Calculated properties

Task: estimate the r2SCAN+rVV10 result for Ba2RuIrSi2 (P-4m2).
Answer: average interband ε₂ between 800 and 2500 nm 16

Q: What does DFT-r2SCAN give for MnNiRh6 (P4/mmm)?
A: The mean net atomic charge of Mn from Bader analysis is 0.91 e, the mean net atomic charge of Ni from Bader analysis is 0.30 e and the mean net atomic charge of Rh from Bader analysis is -0.20 e.

Q: What does DFT-HSE06 give for NaP2S6Yb (P-1)?
A: The theoretical minimum direct energy gap is 1.43 eV.

Q: What does DFT-r2SCAN give for ScAsSe (Pnma)?
A: The mean atoms-in-molecules (AIM) basin volume for Sc is 10.9 Å3, the mean atoms-in-molecules (AIM) basin volume for As is 21.7 Å3 and the mean atoms-in-molecules (AIM) basin volume for Se is 26.8 Å3.

Q: What does DFT-r2SCAN give for Al5La3Ni (P-62m)?
A: The shear modulus is 36.8 GPa, the Young's modulus is 92.6 GPa, the Poisson's coefficient ν is 0.26, the ρ is 4.91 g/cm³, the bulk modulus of elasticity is 63.9 GPa and the elastic anisotropy index Aᵁ is 1.1.

Q: What does DFT-r2SCAN give for Au2Pd3Zn (Cmmm)?
A: The unscreened Drude ħω_p is 5.59 eV, the smallest eigenvalue of the unscreened plasma frequency tensor is 5.37 eV, the plasmonic figure of merit −ε′/ε″ at 633 nm is 0.51, the absorptance averaged over the solar spectrum in the opaque limit is 36 %, the daylight transmission at 10 nm thickness is 28 % and the energy width ΔE of the hyperbolic window is 0.00 eV.

Task: estimate the DFT-r2SCAN result for Ir4Sc4Y3 (Immm).
Answer: C44 27.4 GPa, C55 36.7 GPa and C66 49.0 GPa

Task: estimate the r2SCAN+rVV10 result for BiSb2Sn (P4/mmm).
Answer: R(450 nm) 91 %, R(550 nm) 90 %, R(633 nm) 89 % and R(650 nm) 89 %

Q: What does r2SCAN+rVV10 give for Cs2SiPo3 (C2/m)?
A: The hull distance is 54 meV atom⁻¹, the cohesive energy is 2.91 eV atom⁻¹, the ρ is 5.62 g/cm³ and the SOC-corrected formation energy is -0.568 eV atom⁻¹.

Task: estimate the DFT-r2SCAN result for Ga2Ni2Sc (I4/mmm).
Answer: N(EF) 0.62 per eV per atom

Task: estimate the r2SCAN+U result for CoMg6NiO8 (P4/mmm).
Answer: shear modulus 125 GPa, Young's modulus 303 GPa, Poisson's coefficient ν 0.21, ρ 4.37 g/cm³, bulk modulus of elasticity 176 GPa and elastic anisotropy index Aᵁ 0.06

Q: What does DFT-r2SCAN give for BaInIrZn (R3m)?
A: The closest Ir–Zn contact distance is 2.57 Å, the closest Ir–In contact distance is 2.78 Å and the closest Ba–Zn contact distance is 3.46 Å.

Q: What does DFT-HSE06 give for copper tungstate (CuWO4) (P2_1/c)?
A: The largest magnitude of the magnetisation integrated over one Cu-centred atomic sphere is 0.76 Bohr magnetons.
Measurements on CuWO4 (triclinic cuproscheelite, P-1) find an ordered moment of 0.67 μB (for Cu).

Task: estimate the DFT-r2SCAN result for CdFePt2 (P4/mmm).
Answer: cell volume per atom 16 Å^3/atom

Q: What does DFT-r2SCAN give for Sc2Rh4GaAl (P4/mmm)?
A: The n(Ga 4p) per atom summed over filled states is 2.3, the gallium 4p band centre (filled states only, Fermi level at zero) is -3.72 eV, the n(Al 3p) per atom summed over filled states is 2.2 and the aluminum 3p band centre (filled states only, Fermi level at zero) is -3.67 eV.

Task: estimate the r2SCAN shifted to the HSE06 gap result for Cs3F7Pb2 (I4/mmm).
Answer: n∞ 1.65, optical dielectric constant 2.72, index of refraction n for 589 nm light 1.68, static electronic birefringence 0.004, double refraction for 589 nm light 0.008 and Abbe's number 29

Task: estimate the DFT-r2SCAN result for hexagonal MnFeP (P-62m).
Answer: magnetic polarization J 1.53 T and spin polarisation P(EF) 18 %

Task: estimate the DFT-r2SCAN result for As2HoNi4 (P4_2/mnm).
Answer: mean net atomic charge of Ho from Bader analysis 1.63 e, mean net atomic charge of Ni from Bader analysis -0.05 e and mean net atomic charge of As from Bader analysis -0.72 e

Task: estimate the DFT-r2SCAN result for Au2CaIn (P6_3/mmc) (remark: metallic, and in good metals electrons carry most of the heat).
Answer: bulk-to-shear modulus ratio 2.55, compressional wave velocity 3.38 km s⁻¹, shear wave velocity 1.72 km s⁻¹, average sound speed v_avg 1.92 km s⁻¹, Debye temp. 204 K and glass limit of κ_lat 0.48 W m-1 K-1

Task: estimate the r2SCAN+rVV10 result for Nd5Bi3 (P63/mcm).
Answer: bulk modulus B0 61 GPa

Task: estimate the r2SCAN+rVV10 result for Cs2Y2NpSe6 (C2/m).
Answer: maximum spin moment within an atomic sphere 3.05 Bohr magnetons

Task: estimate the DFT-r2SCAN result for CaPtGa3 (I4mm).
Answer: unscreened plasma frequency 5.93 eV, root-mean-square Fermi velocity 8.35 ×10⁵ m/s, ρ0λ product 12.2 ×10⁻¹⁶ Ω m², lowest plasma frequency ωp 5.69 eV, largest principal value of ωp 6.05 eV and product of resistivity and electron mean free path along the most favourable axis 11.3 ×10⁻¹⁶ Ω m²

Task: estimate the r2SCAN+U result for CuO14S2Tb2Te2 (P-1).
Answer: n(Tb 5d) per atom summed over filled states 1.1, occupied Tb 5d band center relative to the valence band maximum -3.59 eV, n(Cu 3d) per atom summed over filled states 9.2, occupied Cu 3d band center relative to the valence band maximum -2.89 eV, n(Te 5s) per atom summed over filled states 1.4 and occupied Te 5s band center relative to the valence band maximum -7.82 eV

Task: estimate the r2SCAN+U result for Ca12Co7FeO24 (P2).
Answer: mean net atomic charge of Ca from Bader analysis 1.58 e, mean net atomic charge of Co from Bader analysis 1.49 e, mean net atomic charge of Fe from Bader analysis 1.80 e and mean net atomic charge of O from Bader analysis -1.30 e

Task: estimate the DFT-r2SCAN result for Mg24Sr5 (I-43m).
Answer: cell volume per atom 27 Å^3/atom

Q: What does r2SCAN+rVV10 give for Ag3Cl8Sn (C222)?
A: The total spin magnetization with SOC is 0.34 μB per formula unit.

Task: estimate the r2SCAN+rVV10 result for Cl8H2KRu (P-1).
Answer: hole mass 18° off [101] 3.9 m_0, hole mass 17° off [10−1] 8.7 m_0 and hole effective mass mh* at 11° from the b* axis 29 m_0

Q: What does r2SCAN+rVV10 give for C21H14N2O (P2_1)?
A: The mean net atomic charge of C from Bader analysis is 0.11 e, the mean net atomic charge of H from Bader analysis is 0.12 e, the mean net atomic charge of O from Bader analysis is -1.27 e and the mean net atomic charge of N from Bader analysis is -1.31 e.

Task: estimate the r2SCAN+rVV10 result for CrCuTe4 (P2/m).
Answer: E_form -0.2 eV atom⁻¹

Task: estimate the r2SCAN+rVV10 result for Br6InMgNa (P-31c).
Answer: density of states effective mass for electrons 0.56 m_0, effective density of states in the conduction band at 300 K 1.1e+19 cm⁻³, gap to the next-higher conduction band 0.18 eV, effective mass of a hole (m*h) 3.9 m_0, valence-band density-of-states effective mass 11 m_0 and NV (300 K) 8.8e+20 cm⁻³

Q: What does r2SCAN+rVV10 give for BiS2Ti (P3m1)?
A: The Ti quadrupolar coupling magnitude is 15.1 MHz and the highest nuclear quadrupole resonance frequency of titanium is 3.23 MHz.

Task: estimate the DFT-r2SCAN result for Be13Y (Fm-3c).
Answer: E_form -0.2 eV atom⁻¹